Calculated properties

Calculations on InScO3 (space group R32, no. 155) (with the lattice vectors of InGaO3) with LDA yield a theoretical Eg of 3.24 eV.

With DD-PBE0, we obtain for Ba2TiPbO6 (space group Amm2, no. 38) a theoretical Eg of 1.98 eV.

Calculations on Mg3HgO4 (space group Imm2, no. 44) with optPBE-vdW yield a theoretical Eg of 0.84 eV.

Calculations on HfSe2 (space group P63mc, no. 186) with MS2 yield a theoretical Eg of 0.74 eV. When HfSe2 (P-3m1) is measured, the band gap is 1.1 eV.

With HSE06, we obtain for ScYN2 (space group Pmmn, no. 59) a theoretical Eg of 1.01 eV.

Calculations on AlB2N3 (space group P3m1, no. 156) (under biaxial strain of +2% in the (11-20) plane) with GW (G₀W₀@r²SCAN) yield a theoretical Eg of 4.59 eV.

With PBEsol, we obtain for wakefieldite (YVO4) (uniaxial strain ε = +0.5% along [001]) a theoretical Eg of 2.87 eV. In experiments on unstrained YVO4 (zircon, I41/amd), the band gap is 3.8 eV (single crystal, optical absorption and reflectance).

With DD-r²SCANH+SOC, we obtain for Sr2LaNbO6 (space group Fm-3m, no. 225) a theoretical Eg of 5.50 eV.

Calculations on Bi2Se2Te (space group Immm) with HSE06 yield a theoretical Eg of 0.88 eV. In experiments on Bi2Se2Te (alloy, R-3m), the band gap is 0.25 eV (ARPES at 10-80 K).

With HSE12, we obtain for Co2Al2Si (space group C2/m, no. 12) a theoretical Eg of 0.00 eV.

Calculations on Ti2AgZn (space group I4/mmm, no. 139) with HSE06 yield a theoretical Eg of 0.00 eV.

Calculations on Cd3Ga3Te2SeI3 (space group P31m) with ωB97X yield a theoretical Eg of 5.79 eV.

Calculations on HfP2 (space group P4/nmm, no. 129) with LDA (VWN) yield a theoretical Eg of 0.00 eV.

With r2SCAN, we obtain for K2NaAuO (space group P4/mmm, no. 123) a theoretical Eg of 1.02 eV.

With HISS, we obtain for Cd2SnSiAs4 (space group I-4, no. 82) a theoretical Eg of 1.29 eV.

Calculations on V2MoTi (space group Immm, no. 71) with HSE06 yield a theoretical Eg of 0.00 eV.